PET-OMat-S (machine-learned potential) predicts that SnGe [P3m1] has a mean atomic volume of 30.2 Å³/atom. LDA predicts that In2GaP2Bi [P3m1] has a mean atomic volume of 26.6 Å³/atom. In experiments on unstrained GaAs (F-43m), the volume is 22.59 Å³/atom (diffraction). bond-order (force field) predicts that 2H-GaAs ([11-20] axis strained uniaxially by -2.25%) has a mean atomic volume of 22.5 Å³/atom. PBE+U predicts that LiVPO5 [Aem2] has a mean atomic volume of 11.4 Å³/atom. PET-OMAD-S (machine-learned potential) predicts that orthorhombic TiWO5 [Pmn21] (biaxially strained by +1.2% in the (001) plane) has a mean atomic volume of 13.3 Å³/atom. CHGNet 0.3.0 (machine-learned potential) gives monoclinic InCu7O4 [P2/m] (P = 2 GPa) a mean atomic volume of 13.3 Å³/atom. PBE gives monoclinic Mg3Zn3SSe5 [Cm] (biaxially strained by +1.5% in the (001) plane) a mean atomic volume of 25.1 Å³/atom. MACE-MPA-0 (machine-learned potential) predicts that orthorhombic CaCeZr2O7 [Imma] (biaxially strained by +3% in the (100) plane) has a mean atomic volume of 14.4 Å³/atom. LDA predicts that orthorhombic Ir2NiAg2Cu7 [Pmm2] has a mean atomic volume of 12.3 Å³/atom. PET-MAD-S 1.6 (machine-learned potential) predicts that monoclinic GeSi2 [Cm] has a mean atomic volume of 21.0 Å³/atom. PET-MAD-S 1.6+D3(BJ) (machine-learned potential) gives rhombohedral Bi4S3Te3 [R3m] ([1-100] axis strained uniaxially by -2%) a mean atomic volume of 29.8 Å³/atom. LDA gives tetragonal In2PAs [P-4m2] ([001] axis strained uniaxially by +1.5%) a mean atomic volume of 26.4 Å³/atom. PET-OMat-S (machine-learned potential) gives monoclinic HfTiO4 [P21] (biaxially strained by +0.8% in the (001) plane) a mean atomic volume of 10.9 Å³/atom. rev-vdW-DF2 gives cubic YCl [Pm-3m] a mean atomic volume of 20.3 Å³/atom. PET-OMat-S (machine-learned potential) gives orthorhombic W2CuPt [Pmm2] a mean atomic volume of 14.9 Å³/atom. PBE+D3(BJ) predicts that monoclinic W2Mo2S7Se [Pm] has a mean atomic volume of 17.7 Å³/atom. PET-MAD-S 1.6 (machine-learned potential) predicts that orthorhombic In8SeSTe6 [Cmm2] ([001] axis strained uniaxially by +3%) has a mean atomic volume of 32.4 Å³/atom. PBE predicts that TaNb3Co8 [R3m] (-2% biaxial strain in the (0001) plane) has a mean atomic volume of 12.3 Å³/atom. SCAN predicts that orthorhombic CrCS [Pmn21] has a mean atomic volume of 11.2 Å³/atom. optB88-vdW gives trigonal Cd4SSeTe2 [P3m1] a mean atomic volume of 32.1 Å³/atom. r2SCAN predicts that orthorhombic In2TeS [Ima2] (P = 3 GPa) has a mean atomic volume of 27.0 Å³/atom. In the lab, unstrained Mo5Si3 (I4/mcm) shows a volume of 14.17 Å³/atom (diffraction). AM05 gives tetragonal Mo5Si3 [I4/mcm] (biaxially strained by +0.5% in the (001) plane) a mean atomic volume of 14.1 Å³/atom. rev-vdW-DF2 gives tetragonal PbCdSe2 [P4mm] a mean atomic volume of 27.7 Å³/atom. In the lab, GaTe (C2/m) shows a volume of 29.94 Å³/atom (diffraction). PBE+D3(BJ) predicts that GaTe [P63mc] has a mean atomic volume of 29.9 Å³/atom. PET-OMat-S (machine-learned potential) gives orthorhombic FeCo2NiB2 [Fmm2] (biaxially strained by -3% in the (100) plane) a mean atomic volume of 8.5 Å³/atom. PBEsol predicts that trigonal Pb3SSe2 [P-3m1] has a mean atomic volume of 24.6 Å³/atom. GFN1-xTB (tight binding) predicts that tetragonal B2NAs [P-4m2] has a mean atomic volume of 9.6 Å³/atom. SevenNet-0 (machine-learned potential) gives trigonal NiCuIn [P3m1] a mean atomic volume of 14.3 Å³/atom. LDA predicts that rhombohedral CsLaTe2 [R-3m] has a mean atomic volume of 40.7 Å³/atom. LDA gives orthorhombic CsKCa2As2 [Pmmm] a mean atomic volume of 35.8 Å³/atom. PET-OMAD-S (machine-learned potential) predicts that Ga5Al3N3As5 [P3m1] has a mean atomic volume of 18.0 Å³/atom. PBEsol predicts that PtPdSi2 [Pmc21] (+1% biaxial strain in the (001) plane) has a mean atomic volume of 14.9 Å³/atom.